Simulation summary

At the HISS level, MnIn (space group P6/mmm) shows a volume of 23.4 Å³ per atom. At the r²SCAN+D3(BJ) level, BaThF6 (space group Fm-3m) shows a formation energy of -4.23 eV per atom. According to DFT-PBEsol, RhAsS (space group P213, cubic) has a calculated smallest direct gap of 1.546 eV. Measurements on RbAuSe (Cmcm) find a volume of 31.76 Å³/atom (diffraction). According to optB88-vdW, RbAuSe (space group Cmcm) has a volume of 32.7 Å³ per atom. According to HSE06+D3, BiF3 (space group Cmcm) has a lowest optical phonon at the zone centre (negative if imaginary) of 27.80 cm⁻¹. According to AM05, LiZrPtIn (space group F-43m) has an elastic constant C44 of 100.1 GPa, a Poisson's ratio (Hill average) of 0.271, a longitudinal speed of sound in a polycrystal of 4.801 km/s, a transverse speed of sound in a polycrystal of 2.691 km/s and an elastic Debye temperature of 346.9 K. At the rev-vdW-DF2 level, ScRh2NiB (space group P4/mmm, tetragonal) shows a lowest optical phonon at the zone centre (negative if imaginary) of 105.0 cm⁻¹. At the PET-MAD-S 1.6 (machine-learned potential) level, SrZn2InGa (space group I4mm, tetragonal) shows a lowest optical phonon at the zone centre (negative if imaginary) of 39.21 cm⁻¹. According to DFT-r2SCAN, Be3Zn3S5Se (space group P3m1, trigonal) (+2% (0001) biaxial strain) has an energy relative to the unstrained cell of 7.292 meV/atom and a mean in-plane stress, positive in tension of 3.238 GPa. At the DFT-PBEsol level, ScZrRuCo (space group P4mm, tetragonal) (+2.4% (100) biaxial strain) shows a density of states within about 0.2 eV of the Fermi level of 0.449 states/eV per atom, a mean Fermi velocity of 3.284 10⁵ m/s, an energy relative to the unstrained cell of 18.27 meV/atom and a mean in-plane stress, positive in tension of 7.307 GPa. According to PBEsol+DMFT, CoNi5 (space group Cmmm, orthorhombic) has a largest lasting moment of a d shell in the paramagnet of 1.372 μB, a largest instantaneous moment of a d shell of 1.782 μB and a mass enhancement of the quasiparticles of 2.684. According to rMS-RPBEl, WMoRu5Ag (space group Amm2, orthorhombic) has a density of states within about 0.2 eV of the Fermi level of 0.735 states/eV per atom. According to AFQMC, K2AlH5 (space group P4/mmm, tetragonal) has a cohesive energy of 2.433 eV/atom. At the DFT-HSE06 level, KTaAs2 (space group I-42d) (+0.8% biaxial strain in the (001) plane) shows a volume of 34.2 Å³ per atom. At the HSE12s level, Ti2HfBi (space group P4/mmm) shows a bulk modulus of 121 GPa. According to PET-OMAD-S (machine-learned potential), TaInS2 (space group P-6m2, hexagonal) (+2.4% uniaxial strain parallel to [0001]) has a volume of 20.6 Å³ per atom.